Simulation summary

Nb3MoRu2 [P4/mmm] | HSE06 | lowest optical phonon frequency at Γ (imaginary shown as negative) 97.58 cm⁻¹
Ba3V2O8 [R-3m], biaxial ε_∥ = -0.5%, (0001) plane | r²SCAN+SOC | atomic volume 15.8 Å³ per atom [experiment: unstrained Ba3V2O8 (R-3m): volume = 15.70 Å³/atom (diffraction)]
Cu3Ga [Pm-3m] | r²SCAN (remark: without LO-TO splitting) | maximum zone-center phonon frequency (no LO-TO splitting) 232 cm⁻¹
GeGaSbSe [P3m1] | SevenNet-l3i5+D3(BJ) (machine-learned potential) | G_H 12.18 GPa | Young's modulus (Voigt–Reuss–Hill average) 31.61 GPa | C11 62.66 GPa | C12 30.63 GPa | C13 17.87 GPa | C33 21.40 GPa
CaLaPdCu [F-43m] | HSE06 (remark: doubtful: it includes the strain energy of another functional's geometry) | ΔH_f -0.49 eV atom⁻¹
Bi3O4Br [P4/mmm] | BEEF-vdW | atomic volume 19.1 Å³ per atom [experiment: Bi3O4Br (Pnna): volume = 19.23 Å³/atom (diffraction)]
TaNb2Al [P4/mmm] | PET-OMAD-S (machine-learned potential) (remark: without LO-TO splitting) | maximum zone-center phonon frequency (no LO-TO splitting) 291 cm⁻¹
LuCuSn [P63mc] | r²SCAN | atomic volume 20.4 Å³ per atom
InGa2AlSb4 [R3m] | LDA | G_H 28.76 GPa | Young's modulus (Voigt–Reuss–Hill average) 73.01 GPa | C11 94.09 GPa | C12 34.38 GPa | C13 28.41 GPa | C33 104.2 GPa
CuAl7 [Fm-3m] | PBEsol | atomic volume 15.4 Å³ per atom
HfPtS4 [P-3m1], biaxial ε_∥ = -1%, (0001) plane | rVV10 (remark: without LO-TO splitting) | maximum zone-center phonon frequency (no LO-TO splitting) 328 cm⁻¹
AuCoTe2 [P63/mmc] | r²SCAN | lowest optical phonon frequency at Γ (imaginary shown as negative) 17.80 cm⁻¹
LiReO4 [I-4] | r²SCAN (remark: doubtful) | average electron effective mass 3.52 m₀
PtPdPb [C2/m] | r²SCAN | ΔH_f -0.17 eV atom⁻¹
Sb2Se3 [R-3c] | PBEsol | atomic volume 29.0 Å³ per atom [experiment: Sb2Se3 (Pnma): volume = 27.09 Å³/atom (diffraction)]
MoNbAl2 [P4/mmm], on the lattice of TiNbAl2 | r²SCAN+rVV10 (remark: doubtful) | mean carrier speed at the Fermi energy 5.184 10⁵ m/s